First-principles data

Task: estimate the PET-MAD-S 1.6+D3(BJ) (machine-learned potential) result for HfSn2O6 (P-31m) (+1.2% uniaxial strain along [0001]).
Answer: average volume per atom 12 A^3/atom

As measured, GeO2 (P42/mnm) has a volume of 9.26 Å³/atom (diffraction).
Task: estimate the PBEsol result for GeO2 (P1).
Answer: average volume per atom 20 A^3/atom

Q: What does r2SCAN give for In2Ga2Al2Sb5As (P1)?
A: The average volume per atom is 30 A^3/atom.

Q: What does PET-OMat-S (machine-learned potential) give for ScIrCoIn (F-43m)?
A: The average volume per atom is 16 A^3/atom.

Task: estimate the HISS result for ordered Mg$_{0.5}$Cd$_{0.5}$S$_{0.75}$Te$_{0.25}$ (#160).
Answer: average volume per atom 26 A^3/atom

Task: estimate the MACE-MPA-0 (machine-learned potential) result for Pb$_{2}$SnS$_{2}$Te (#164) (P = 2 GPa).
Answer: average volume per atom 28 A^3/atom

Task: estimate the r2SCAN result for Mo6RuAg (Pm-3).
Answer: average volume per atom 16 A^3/atom

Task: estimate the r2SCAN+rVV10 result for the Mg-Sc-Au compound Mg$_{3}$Sc$_{3}$Au$_{2}$ (#189).
Answer: average volume per atom 21 A^3/atom